Calculated properties

formula	space group	case	functional	remark	highest-frequency Γ mode without LO–TO splitting [cm⁻¹]	experiment
MoWO4	No. 44	-	GGA-PBEsol	without LO-TO splitting	804	-
NbAlBa2O6	No. 225	-	SevenNet-0 (machine-learned potential)	without LO-TO splitting	727	-
Al2PdIr2FeTi2	No. 115	+1% biaxial strain in the (001) plane	r²SCAN	without LO-TO splitting	361	-
Cu5Si	P-62m	-3% uniaxial strain along [11-20]	PET-MAD-S 1.6 (machine-learned potential)	without LO-TO splitting	291	-
TaZn3	P-6m2	-	GGA-PBEsol	without LO-TO splitting	224	-
CoTiSi	No. 129	at 15 GPa	LDA	without LO-TO splitting	481	-
NbAs	No. 109	+2.4% biaxial strain in the (100) plane	rev-vdW-DF2	without LO-TO splitting	256	unstrained NbAs (body-centred tetragonal, non-centrosymmetric (C4v), I41md): highest zone-centre phonon 275 cm⁻¹ (single crystal, 300 K, Raman spectroscopy)
Hf3C2F	P-3m1	on the lattice of Hf3C2N	r²SCAN	without LO-TO splitting	680	-
Ga2NbTa2	No. 127	-	GGA-PBEsol	without LO-TO splitting	308	-
Zn2Cd3Se2Te3	No. 160	-1.5% biaxial strain in the (0001) plane	HSE	without LO-TO splitting	220	-
GaIn2Cd3P3Se3	No. 8	+1.6% biaxial strain in the (010) plane	GGA-PBEsol	without LO-TO splitting	337	-
Z-phase TaCrN	P4/nmm	+0.5% biaxial strain in the (100) plane	MACE-MPA-0 (machine-learned potential)	without LO-TO splitting	406	-